DFT results

compound, symmetry, system, functional, remark, result, measured
GaAlS3, Cc, -, r²SCAN, -, volume 21.9 Å³ per atom, -
SrMo2N3(0001) surface, R3m, -, r2SCAN+rVV10, -, surface energy 1.06 J/m², -
ReMnIr2, Pmm2, -, r²SCAN, -, largest atomic moment 3.26 μB; magnetisation 0.00 T; size of the spin polarisation at Fermi level 0.0 %; lead of parallel spins over the best other order -270 meV per magnetic atom, -
ordered NaTa0.5Nb0.5O3, R3, -, r²SCAN, -, hole self-trapping energy 0.60 eV; depth of the self-trapped hole's level 1.75 eV, -
Li4SnS4 (lithium orthothiostannate), I222, -, r2SCAN+rVV10, -, density 2.53 g/cm³; cohesive energy 3.62 eV/atom, "Li4SnS4 (orthorhombic, Pnma): density = 2.6 g/cm³ (100 K, X-ray density)"
⅔ H + ⅓ Br on Si(111) at +0.7% strain, -, -, VASP (HSE06), -, ionisation potential 5.48 eV; electron affinity 4.36 eV, -
Tl3AsS4, Pnma, P incorporated on the S sublattice, "the study of a defect (r2SCAN+rVV10, against HSE06's band edges, with one trapped carrier's self-interaction removed)", -, "defect's formation energy in mid-gap, under the growth that favours it 2.54 eV; peak energy of the acceptor's emission 0.69 eV; defect's classical barrier to capture 0.30 eV", -
Na2ThP2, P63/mmc, -, r²SCAN, -, volume 24.5 Å³ per atom, -
KCuTe, P63/mmc, -, HSE06, -, calculated least direct gap 1.74 eV, -
Au2Bi(111) surface, Fd-3m, -, PET-MAD, -, "transition-state energy for splitting H2O by a learned potential, which relaxed the structures 1.27 eV; adsorption energy of whole H2O by a learned potential, which relaxed the structures -0.24 eV; energy of H2O's fragments side by side by a learned potential, which relaxed the structures 0.94 eV", -
Ti4VHTe4, I4/m, -, r²SCAN, -, magnetic moment 0.00 μB per atom, -
Ba3In2N2, Cmcm, -, r2SCAN+rVV10, -, formation energy -0.62 eV per atom, -
Y4Ni2ZnSn, I4/mcm, interstitial H atom, r²SCAN, -, binding energy of one added H atom 0.77 eV; volume that one added H atom takes up 0.8 Å³; change of the cell's net moment with one H atom added 0.83 μB, -
CsYCdTe3, Cmcm, -, r2SCAN+rVV10, -, calculated band gap 1.85 eV, -
"CdTe-based alloy (ZnTe fraction: 50%, dopant: Li, doping level: 10^17.25/cm³, growth temp.: 620 °C, anion share: 1)", -, -, our DFT code (r2SCAN), "in holes, at the solubility limit", log10 of the doping limit per cm³ 20.09, -
"CuInSe2 (dopant: Li, doping density: 10^18/cm³, growth: 600 °C at anion share 1 and Cu share 0.76)", -, -, VASP (PBEsol), -, log10 of the holes per cm³ 20.88; acceptor level 0.0386 eV; log10 of the compensating charge per cm³ 19.94; supersaturation -0.676 eV, -
K2SnO3 (potassium stannate), Pnma, -, r²SCAN, -, formation energy -1.78 eV per atom, -
SrAlH5, Ama2, -, r2SCAN+rVV10, -, volume 10.3 Å³ per atom, SrAlH5 (Pbcm): volume = 10.49 Å³/atom (diffraction)
LaCu2B2C, I4/mmm, -, r²SCAN, -, formation energy -0.27 eV per atom, -
CuBr (cuprous bromide), P63/mmc, -, r2SCAN+rVV10, -, density 5.59 g/cm³; energy above competing phases 89 meV/atom; cohesive energy 3.07 eV/atom, "CuBr (F-43m): density = 5 g/cm³, cohesive energy = 133 kcal/mol"
ordered Na1.2Li2.8SiO4, P1, -, r²SCAN, -, magnetic moment 0.00 μB per atom, -
Heusler Co2TaSn, -, -, PBEsol, -, volume 14.1 Å³ per atom, -
Li3SrAlO4, P1, -, HSE06, -, calculated band gap 5.85 eV, -
"ZrN/HfO2/SiO2 heterostructure (t_HfO2 = 1.8 nm, t_SiO2 = 0.7 nm) whose cap, oxygen and contact planes respectively contain 1 Zr, 3 vacant site(s) and 4 vacant site(s)", -, -, PBEsol, -, work of separation 9.30 J/m², -
MnICl, Pmmn, -, r2SCAN+rVV10, -, volume 29.7 Å³ per atom, -
YbNiGe, Pnma, -, r²SCAN, -, formation energy -0.70 eV per atom, -
A15 Mo3Ge(110) surface, -, -, r²SCAN, -, work function 4.56 eV, -
Mg ZIF with F at position 2 and F at 4 and 5, -, -, r2SCAN-D4, -, density 1.05 g/cm³, -
CaWO4, I41/a, -, "r2SCAN, with faces that PET-OMat relaxed and DFT didn't", -, "formation energy of a 5 nm particle, from slabs that a learned potential alone relaxed -2.824 eV per atom", -
CaCu, Pm-3m, -, r²SCAN, -, volume 22.0 Å³ per atom, -
Sr3H2(BH4)2F2, C2/m, -, r²SCAN, -, volume 11.0 Å³ per atom, -
Li2WO4, I-42d, -, PBE0, -, magnetic moment 0.00 μB per atom, -